DFT results

## AlIn2GaP4 [Pm]
SCAN results
computed band-gap energy: 1.49 eV
observed: Al0.25Ga0.25In0.5P (alloy, F-43m): band gap 2.25 eV (disordered alloy, at direct-indirect crossover composition)

## trigonal ordered SnSe0.25S1.75 [P3m1, No. 156], 2D sheet, 1L nanosheet
PBE+D3(BJ) results
remark: doubtful
IP: 6.52 eV

## monoclinic ordered SiSe1.5S0.5 [C2, No. 5]
PET-OMat-S (machine-learned potential) results
incompressibility: 20 GPa

## rock-salt RbBr (1 1 0) surface [Fm-3m, No. 225], film 7.3 angstroms in thickness
DFT-LDA results
EA: 1.36 eV

## Mo (0 0 1) surface, film 11.1 angstroms in thickness
DFT-LDA results
computed band-gap energy: 0.00 eV
observed: bulk Mo (Im-3m): band gap 0 eV (a metal, no gap)

## trigonal Al2GaP3 [P3m1, No. 156], Al_P^{×} (next to 4 Al), supercell size: 24 atoms, reference: pure elements
MACE-MPA-0 (machine-learned potential) results
E_form: 3.05 eV

## Hf2ZrTiCl16 [P1]
SevenNet-0+D3(BJ) (machine-learned potential) results
average volume per atom: 26.1 Å³ per atom

## cubic LaB12 (0 0 1) surface [Fm-3m, No. 225], film 11.4 angstroms in thickness
PET-MAD-S 1.6 (machine-learned potential) results
specific surface energy: 3.00 J m-2

## Pd2SiGe [Pmc21], (010) surface, 6.2 Å film
DFT-LDA results
remark: doubtful: it includes the strain energy of another functional's geometry
specific surface energy: 1.97 J m-2

## dhcp Al (0001) surface [P63/mmc, No. 194], film 4.7 angstroms in thickness
SCAN results
work function φ: 4.15 eV
observed: Al (Fm-3m): work function 4.24 eV (298 K, contact potential difference)

## tetragonal ordered Zr0.5Ti0.5O2 [I-4m2, No. 119], biaxially strained by -1% in the (001) plane
r²SCAN0 results
computed width of the largest electronic gap close to EF: 5.003 eV
computed gap between the highest occupied and lowest unoccupied levels: 5.003 eV
observed: unstrained Zr0.5Ti0.5O2 (alloy, Pbcn): band gap 3.65 eV (diffuse reflectance at room temperature)

## ε-GaSe, 2D sheet, 4 layers thick
PBEsol+D3(BJ) results
IP: 5.20 eV
observed: GaSe (P-6m2): ionisation energy 5.4 eV (ultraviolet photoemission in ultrahigh vacuum)

## rhombohedral GeBi2Te4 [R-3m, No. 166], 2D sheet, 2 layers thick
rVV10 results
effective mass of electrons: 0.10 m_e

## hexagonal Ni3Sn, V_Sn^{×}, periodic cell with 24 atoms
DFT (PBEsol) results
average nearest-neighbor outward relaxation at the defect site: -0.060 Å
largest displacement magnitude among host-lattice atoms: 0.065 Å

## monoclinic GeSi2N4 [P21/m, No. 11]
DFT-LDA results
a-axis length: 7.711 Å
unit-cell parameter b: 2.955 Å
unit cell dimension c: 7.749 Å
mass density: 4.000 g/cm3
avg. NN distance rNN: 1.742 Å
conventional unit cell angle β: 119.6 deg

## SnSiGeO6 [P1]
MACE-MPA-0 (machine-learned potential) results
incompressibility: 30 GPa

## orthorhombic Sr2Si (0 1 0) surface, film 10.3 angstroms in thickness
DFT (PBEsol) results
IP: 2.63 eV

## ordered Hf0.5Zr0.5O2, slab cut parallel to the (010) plane, ≈10-Å-thick layer with the outermost O substituted by S, indices in the ordered crystal's lattice basis
HSE06@PBE results
computed band-gap energy: 3.71 eV

## rhombohedral ZnSnO3 [R32, No. 155], V_Sn^{×}, supercell size: 40 atoms, reference: pure elements
r2SCAN meta-GGA results
E_form: 10.58 eV

## orthorhombic W2MoReSe8 [Pmm2, No. 25], P_Se (site 1 of 4), on 1 of 16 sublattice sites
vdW-DF results
remark: doubtful: the cells may differ in a second way, such as a distortion that only some of them made, so their differences needn't come from the stated change
DOS near EF (about ±0.4 eV): 0.269 states/eV per atom

## trigonal ordered Cd0.5Hg1.5PbS1.5Se1.5 [P31m, No. 157]
DFT-LDA results
remark: doubtful: the cell and its end members may not have kept one structure
excess enthalpy over a mechanical mixture of P3m1 CdHgSSe and P3m1 PbHgSSe: 2.772 meV atom⁻¹

## Ta2NbGe6, slab cut parallel to the (001) plane, ~14 Å thick ({0001} of the parent hexagonal lattice), outermost Ta replaced by Ti
optB86b-vdW results
DOS near EF (about ±0.2 eV): 0.687 states/eV per atom

## orthorhombic ordered Sn0.75Si0.25O2 [Cmmm, No. 65]
HSE06+D3(BJ) results
computed width of the largest electronic gap close to EF: 2.783 eV
computed gap between the highest occupied and lowest unoccupied levels: 2.783 eV

## Nb (0 0 1) surface, film 14.7 angstroms in thickness
DFT (PBEsol) results
work function φ: 3.69 eV
observed: work function 4.02 eV (bcc, single crystal, (001) face)

## rutile TiO2 (0 0 1) surface, film 7.4 angstroms in thickness
SevenNet-l3i5+D3(BJ) (machine-learned potential) results
specific surface energy: 1.91 J m-2
observed: TiO2 (rutile, P42/mnm): mean surface energy 2.2 J/m² (calorimetry)

## monoclinic ordered Ga0.2Al0.8As0.6Sb0.4 [Cm, No. 8], Si_Sb (site 1 of 2), on 1 of 6 sublattice sites
r2SCAN meta-GGA results
remark: doubtful
total spin moment ms of the cell: 0.111 μB
highest spin magnetic moment among all atomic sites: 0.011 μB

## tetragonal ordered Si0.5Ge0.25Sn0.25 [P-4m2, No. 115], V_Si^{×}, 32-atom supercell at +2.4% equibiaxial strain parallel to (001), pure elements as reservoirs
MACE-MPA-0 (machine-learned potential) results
E_form: 1.20 eV

## monoclinic ordered Sb2Se1.5Te1.5 (0 1 0) surface [C2/m, No. 12], film 8.3 angstroms in thickness
revPBE results
EA: 3.86 eV

## Sn [Fm-3m]
DFT (PBE) results
remark: doubtful
DOS near EF (about ±0.4 eV): 0.602 states/eV per atom

## monoclinic ordered Ta0.5Nb0.5W [P2/m, No. 10]
DFT (PBEsol) results
incompressibility: 257 GPa

## MgZnF4 [P-421m]
DFT (PBEsol) results
remark: doubtful
hole eff. mass (directional harmonic avg.): 4.787 m_e

## rhombohedral Hf2CO [R-3m, No. 166], V_O^{×}, supercell size: 28 atoms, reference: pure elements
DFT (PBEsol) results
remark: doubtful
E_form: 4.51 eV